Calculated properties

crystal  symmetry  case  method  remark  result  measured
NiBr2 (nickel bromide)  R-3m, #166  -  PBE+D3(BJ)  -  net moment 0.7 μB per atom  -
Ti3MoSi4 (titanium molybdenum silicide)  Pm, #6  -  PET-MAD-S 1.6 (machine-learned potential)  -  volume 14 Å³ per atom  -
ordered Hf0.75Ti0.25S2  P2/m, #10  -  PBE+D3(BJ)  -  lattice constant a 6.153 Å; lattice constant b 3.554 Å; lattice constant c 11.40 Å; density 5.593 g/cm³; mean distance to the nearest neighbour 2.497 Å; β of the conventional cell 90.05 °  -
ordered GaAs0.25Sb0.5P0.25  Pm, #6  -  DFT-PBE  -  volume 26 Å³ per atom  -
BiSbTe3  -  two-dimensional crystal, in-plane ε_xx = ε_yy = +0.5%  MACE-MPA-0+D3(BJ) (machine-learned potential)  -  lowest optical phonon at the zone centre (negative if imaginary) 43.73 cm⁻¹  -
ZnTe (zinc telluride)  Cmcm, #63  -  WC  doubtful: it includes the strain energy of another functional's geometry  energy of formation -0.1 eV per atom  ZnTe (F-43m): formation enthalpy = -119 kJ/mol (at 298 K)
Zr2InC MAX phase  -  -3% (0001) biaxial strain  DFT-r2SCAN  -  volume 18 Å³ per atom  -
Pb2HfTiO6  P4mm  -  DFT-PBEsol  doubtful  elastic Debye temperature 332.1 K  -
Nb4C3Si  P63/mmc, #194  [0001] axis strained uniaxially by -1%  DFT-r2SCAN  -  uniaxial stress, positive in tension -2.855 GPa  -
tetragonal BaTiO3  -  [001] axis strained uniaxially by -0.5%  rigid-ion Morse (force field)  doubtful  volume 13 Å³ per atom  unstrained BaTiO3 (P4mm): volume = 12.85 Å³/atom (diffraction)
hexagonal La2O3  P-3m1, #164  -2.4% (0001) biaxial strain  DFT-PBEsol  without LO-TO splitting  top optical phonon 443 cm⁻¹  unstrained La2O3 (P-3m1): highest zone-centre phonon = 408 cm⁻¹ (single crystal, Raman spectroscopy)
intermetallic IrAgNiAl9  P4mm, #99  -  DFT (LDA)  doubtful  density of states within about 0.4 eV of the Fermi level 0.370 states/eV per atom  -
BaSrZr2O6  Amm2  -0.5% uniaxial strain along [001]  DFT (LDA)  -  hole mass (harmonic mean over directions) 1.262 m_e  -
LuPO4  P21/c, #14  -  MACE-MPA-0 (machine-learned potential)  -  energy relative to the P6222 structure 17.53 meV/atom  -
Sr2PbSnO6  Fm-3m  -  DFT-PBEsol  -  energy of formation -2.0 eV per atom  -
D022 TiAl3  -  -  DFT-PBEsol  -  volume 16 Å³ per atom  -
Cd3Se2Te  Cmc21, #36  [100] axis strained uniaxially by -1.2%  bond-order (force field)  -  lowest optical phonon at the zone centre (negative if imaginary) 50.62 cm⁻¹  -
ordered WS0.25Se1.75  P3m1, #156  -1% (0001) biaxial strain  PET-OMAD-S+D3(BJ) (machine-learned potential)  -  energy relative to the unstrained cell 3.144 meV/atom; mean in-plane stress, positive in tension -2.750 GPa  -
Sc2H3Br3  R32, #155  -  SevenNet-0+D3(BJ) (machine-learned potential)  -  shear modulus (Hill average) 25.50 GPa; Young's modulus (Hill average) 68.60 GPa; Poisson's ratio (Hill average) 0.345  -
PbSi4C5  R3m, #160  -  DFT-r2SCAN  -  energy of formation 0.2 eV per atom  -
ordered Sn0.25Si0.75O2  C2/m, #12  -  DFT-PBE  -  lattice constant a 8.670 Å; lattice constant b 5.706 Å; lattice constant c 4.401 Å; density 5.051 g/cm³; mean distance to the nearest neighbour 1.817 Å; β of the conventional cell 91.73 °  -
ordered Ga0.25Al0.75As0.25Sb0.75  Cm, #8  -  PBE+D3(BJ)  -  hole mass (harmonic mean over directions) 0.138 m_e  -
ordered Al0.75In0.25P  P-43m, #215  -  PET-OMAD-S (machine-learned potential)  -  energy of formation -0.5 eV per atom  -
SbAlNP  R3m  on the lattice of GaAlNP  DFT (LDA)  without LO-TO splitting  top optical phonon 654 cm⁻¹  -